First-principles data

monoclinic HfTi2VO8 [Cm] / DFT-PBE / magnetic moment: 0.08 μ_B/atom
tetragonal rutile vanadium dioxide, -1.2% axial strain in the [001] direction / DFT-PBEsol / magnetic moment: 0.32 μ_B/atom
orthorhombic MnFe2Co4Ni5 [Pmmm], P = 12 GPa / DFT-PBEsol / magnetic moment: 1.23 μ_B/atom
tetragonal La2Mn2O3Se2 [I4/mmm], -3% axial strain in the [100] direction / PBE+U / magnetic moment: 0.00 μ_B/atom
monoclinic Sr3CdFe2O6 [C2/m], +0.8% equibiaxial strain in (100) / PW91 / magnetic moment: 0.57 μ_B/atom
cubic CrFeCoAg [F-43m], with the lattice vectors of CrFeCoZn / DFT (LDA) (remark: doubtful: the cells may be in different spin or electronic states, so their differences needn't come from the stated change) / magnetic moment: 0.67 μ_B/atom
tetragonal LiFeF4 [I41/amd] / DFT (r2SCAN) (remark: not the ground state) / magnetic moment: 0.83 μ_B/atom
tetragonal MnFe2Pd4Ni5 [P4mm], -3.6% equibiaxial strain in (110) / DFT-PBEsol / magnetic moment: 1.17 μ_B/atom
Mg2Cu3O5 [I-4m2] / DFT-PBEsol / magnetic moment: 0.11 μ_B/atom
Pb2FeTaO6 [Pmm2], at 1.5 GPa / DFT-PBEsol / magnetic moment: 0.45 μ_B/atom
trigonal Sr3MnTa2O9 [P-3m1] / PBE+U / magnetic moment: 0.33 μ_B/atom
tetragonal Mn3PtO [P-4m2], with the lattice vectors of Mn3PtN / DFT-PBEsol / magnetic moment: 0.00 μ_B/atom
MnFePtNi [Pmmm] / DFT-PBE / magnetic moment: 1.81 μ_B/atom
CuAlCr4S8 [F-43m], -0.75% biaxial strain in the (001) plane / PBE0 / magnetic moment: 0.86 μ_B/atom
L10 iron platinum [P4/mmm] / DFT-PBEsol / magnetic moment: 1.61 μ_B/atom; vs experimental value: net moment 1.7 μB/atom
cubic V4Co7Ge6 [Im-3m], with the lattice vectors of Ti4Co7Ge6 / DFT-PBE / magnetic moment: 0.29 μ_B/atom
hexagonal MoReS4 [P-6m2] / DFT-PBEsol / magnetic moment: 0.00 μ_B/atom
YHfCo11 [Imm2], +2.25% shear strain between [001] and [010] / DFT-PBEsol / magnetic moment: 1.12 μ_B/atom
rhombohedral Li2Fe3NbO8 [R-3m] / revPBE (remark: not the ground state) / magnetic moment: 1.03 μ_B/atom
tetragonal BaCo2Bi2O [P4/mmm] / DFT-PBE / magnetic moment: 0.56 μ_B/atom
tetragonal Sr2FeVO6 [P4/mmm], P = 8 GPa / DFT-PBE / magnetic moment: 0.29 μ_B/atom
MnSO4 [Cmcm], spins ferromagnetic / DFT (r2SCAN) / magnetic moment: 0.83 μ_B/atom
orthorhombic NiMn [Amm2] / r2SCAN+rVV10 / magnetic moment: 0.00 μ_B/atom
orthorhombic Hf2CoNi3Si4 [C222], -2.25% equibiaxial strain in (100) / DFT-PBE / magnetic moment: 0.07 μ_B/atom
hexagonal CoCu [P-6m2], biaxially strained by -2.4% in the (11-20) plane, cell otherwise fixed / WC / magnetic moment: 0.81 μ_B/atom
B1 ferrous oxide, under +2.25% shear between [110] and [001] / DFT-PBE / magnetic moment: 2.00 μ_B/atom
orthorhombic FeCo2Ni4Cu [Pmm2] / DFT-PBE / magnetic moment: 1.03 μ_B/atom
Fe4PtNi3 [C2/m], -1% biaxial strain in the (001) plane / DFT-PBEsol / magnetic moment: 1.59 μ_B/atom
orthorhombic potassium metavanadate [Pbcm] / PBE+U / magnetic moment: 0.00 μ_B/atom
CuCo2CrO4 [C2/m], +1% biaxial strain in the (001) plane, other dimensions held / DFT-PBEsol / magnetic moment: 0.53 μ_B/atom
tetragonal MnCoPd6 [P4/mmm] / DFT (r2SCAN) / magnetic moment: 1.03 μ_B/atom
L12 MnPt3 [Pm-3m] / DFT-PBE / magnetic moment: 1.09 μ_B/atom; vs experimental value: saturation moment per atom 1.01 μB